DFT results

CHBr3 in P63, at a pressure of 3 GPa / HSE06+D3 / calculated smallest direct gap 4.929 eV
Ba4Ta2O9 in P63/m, at a pressure of 4 GPa / LC-ωPBE / calculated smallest direct gap 11.25 eV
BaMgBiF in P4/nmm / BLYP / calculated smallest direct gap 1.275 eV [measured: band gap = 0.9 eV (LaOAgS-type (1111) tetragonal, powder, diffuse reflectance)]
ordered In0.6Ga0.4As in C2, with the lattice vectors of In3Ga2P5 / HSE06 hybrid DFT / calculated smallest direct gap 1.440 eV
paratellurite (TeO2), under uniaxial strain of +2% in the [001] direction / DD-r²SCANH / calculated smallest direct gap 4.845 eV [measured: unstrained TeO2 (alpha-TeO2 (paratellurite), P41212): smallest direct gap = 3.79 eV (powder, diffuse reflectance spectroscopy)]
Ca2TiO4 in P4122, +1.5% uniaxial strain along [001] / AM05 / calculated smallest direct gap 3.254 eV
GeSiCSn in I212121 / HSEsol / calculated smallest direct gap 1.356 eV
Rb2TiClBr5 in I4mm, with the lattice vectors of Rb2ZrClBr5 / DFT (PBEsol) / calculated smallest direct gap 1.480 eV
CsNa2AsO4 in I-42m / DFT (PBEsol) / calculated smallest direct gap 3.340 eV
B4P3As in I-42m, under uniaxial strain of -2% in the [001] direction / GW (G0W0 from HSE06) / calculated smallest direct gap 1.917 eV
InGaAl5Sb7 in R3m / DD-RSH-CAM / calculated smallest direct gap 0.967 eV
CdS in P3m1 / r²SCAN0 / calculated smallest direct gap 3.057 eV [measured: CdS (P63mc): band gap = 2.42 eV (bulk)]
Zr2PtS6 in P-31m, biaxially strained by +2% in the (0001) plane / M06-2X / calculated smallest direct gap 4.423 eV / median energy of the optical transitions 7.695 eV
BaPdS2 in Cmcm, biaxially strained by -1% in the (001) plane / PBE0 / calculated smallest direct gap 2.240 eV
C16H30Si2 in P-1, at 2 GPa / DFT (PBEsol) / calculated smallest direct gap 3.538 eV
C10H15N3S8 in P1 / RS-DDH / calculated smallest direct gap 3.647 eV
ordered Mg0.5Zn0.5S in P-4m2, biaxially strained by +0.75% in the (001) plane / DD-r²SCANH / calculated smallest direct gap 4.490 eV
anorpiment (As2S3), at a pressure of 2 GPa / HSE06+D3(BJ) / calculated smallest direct gap 2.640 eV / hole mass (harmonic mean over directions) 1.108 m_e / median energy of the optical transitions 5.846 eV [measured: As2S3 (phase not stated) at ambient pressure: smallest direct gap = 2.8 eV (single crystal, absorption)]
AuBiTe in C2/c, biaxially strained by +1.6% in the (001) plane / mBEEF / calculated smallest direct gap 0.543 eV
LuHBrI in P-3m1 / r²SCAN+D3(BJ) / calculated smallest direct gap 3.833 eV
W3MoS8 in Imm2, at 4 GPa / r²SCAN+rVV10 / calculated smallest direct gap 1.680 eV [measured: Mo0.25W0.75S2 (alloy, P63/mmc): optical gap = 1.9 eV (1 layer, reflectance contrast at room temperature)]
GePBr in P63mc, at a pressure of 1 GPa / r2SCAN meta-GGA / calculated smallest direct gap 1.083 eV
ordered RaSrSi0.5Ge0.5 in P-4m2 / r²SCAN+SOC / calculated smallest direct gap 0.208 eV
Sr3HfSnO7 in I4mm, on the lattice of Ca3HfSnO7 / HSE06 hybrid DFT / calculated smallest direct gap 5.778 eV